FeCl₂ (space group R-3m) was studied in GGA-PBE, where its magnetic moment per atom equals 1.33 μ_B/atom. Experimentally, it has a saturation moment per atom of 1.467 μB (single crystal, in a saturating field, 4.2 K, saturation magnetisation above the metamagnetic transition).
A neutral vacancy on the Ga sublattice (VGa) (site 3 of 3) in ordered In₀.₂₅Ga₀.₇₅Se₀.₇₅S₀.₂₅ (space group P3m1) (32-atom cell, μi = μi(pure element)) was studied in PET-OMAD-S+D3(BJ) (machine-learned potential), where its E_form equals 2.26 eV.
Within HSE, an ultrathin sheet of BiSbSTe₂ (space group R3m) (2-layer-thick film) (remark: doubtful) is found to have an IP of 4.83 eV.
An ultrathin sheet of monoclinic InSe (3-layer-thick film) was studied in r2SCAN+D3(BJ), where its theoretical direct band gap equals 1.886 eV. Experimentally, bulk InSe (layered) has a smallest direct gap of 1.42 eV (optical).
Within GGA-PBE, CuAl2-type CrSb₂(101) (space group I4/mcm) (6.5 Å thin film) is found to have a magnetic moment per atom of 0.96 μ_B/atom.
An ultrathin sheet of HfSeTe (space group P3m1) (5-layer-thick film) was studied in GGA-PBE (remark: doubtful), where its electron work function equals 4.92 eV.
ordered Mg₀.₂₅Zn₀.₅Cd₀.₂₅O (space group Pm) was studied in HSE, where its theoretical band gap equals 2.25 eV.
Within HSE, SnSi3C4 (space group P3m1) is found to have a theoretical band gap of 1.94 eV.
Within r²SCAN, PdPtW(100) (space group Imm2) (5.5 Å thin film) is found to have an electron work function of 4.91 eV.
HfTi₂CN₂(010) (space group Imm2) (6.5 Å thin film) was studied in LDA, where its near-Fermi-level density of states (DOS, window half-width ≈ 0.2 eV) equals 0.363 states/eV per atom.
ScLi (space group C2/m) was studied in optB86b-vdW, where its near-Fermi-level density of states (DOS, window half-width ≈ 0.4 eV) equals 1.328 states/eV per atom.
AgO(101) (space group P4₂/mmc) (8.3 Å thin film) was studied in GGA-PBEsol, where its near-Fermi-level density of states (DOS, window half-width ≈ 0.2 eV) equals 0.594 states/eV per atom.
Within GGA-PBEsol, Pb substituting for In in Sc2InAl2N5 (space group R3m) (1 in 4) is found to have a substitution energy E_sub of 2.66 eV.
The (100) surface of Ti3Cr2N5 (space group C2/m) (8.4 Å film) was studied in GGA-PBEsol, where its electron work function equals 4.56 eV.
The (11-20) surface of NbSiC2 (space group R3m) (9.6 Å film) was studied in PET-OMat-S (machine-learned potential), where its surface energy per unit area equals 1.70 J m-2.
Within r²SCAN, vanadium substituting for Hf in cubic perovskite HfSrO₃ (on 1 of 8 sublattice sites) is found to have a total spin moment per cell of 1 μB and a highest spin magnetic moment among all atomic sites of 0.996 μB.
Co₉Ta₂Ti (space group P4/mmm) was studied in GGA-PBEsol, where its near-Fermi-level density of states (DOS, window half-width ≈ 0.4 eV) equals 1.148 states/eV per atom.
Within LDA, a neutral vacancy on the Ge sublattice (VGe) in ordered WSi₁.₅Ge₀.₅ (space group Amm2) (36-atom supercell) is found to have a near-Fermi-level density of states (DOS, window half-width ≈ 0.4 eV) of 0.309 states/eV per atom.
Within optB86b-vdW, the (001) surface of WMo2 (space group Fmmm) (20.0 Å film) (remark: doubtful: it includes the strain energy of another functional's geometry) is found to have a surface energy per unit area of 3.22 J m-2.
BiAlW (space group I4mm) was studied in GGA-PBE, where its near-Fermi-level density of states (DOS, window half-width ≈ 0.4 eV) equals 0.356 states/eV per atom.
Y substituting for Hf (YHf) (4-fold site) in Hf₃Ge₂ (space group P4/mbm) (on 1 of 18 sublattice sites) was studied in GGA-PBEsol, where its a equals 7.138 angstrom, its length of lattice vector c equals 3.658 angstrom, its average nearest-neighbor distance at the 4-coordinate dopant site equals 2.830 angstrom and its volume change per atom equals 1.206 %.
NiRu(10-10) (space group R-3m) (6.0 Å thin film) was studied in r²SCAN (remark: doubtful: it includes the strain energy of another functional's geometry), where its surface energy per unit area equals 2.74 J m-2.
Within mBJ, Sn substituting for As (SnAs) (site 1 of 2) in GaLiNa₂As₂ (space group Cmce) (on 1 of 8 sublattice sites) is found to have a total spin moment per cell of 1 μB and a highest spin magnetic moment among all atomic sites of 0.426 μB.
An ultrathin sheet of LiO₄I (space group I4₁/a) (1-layer) was studied in MACE-MPA-0+D3(BJ) (machine-learned potential), where its cleavage energy Ecl equals 0.21 J m-2.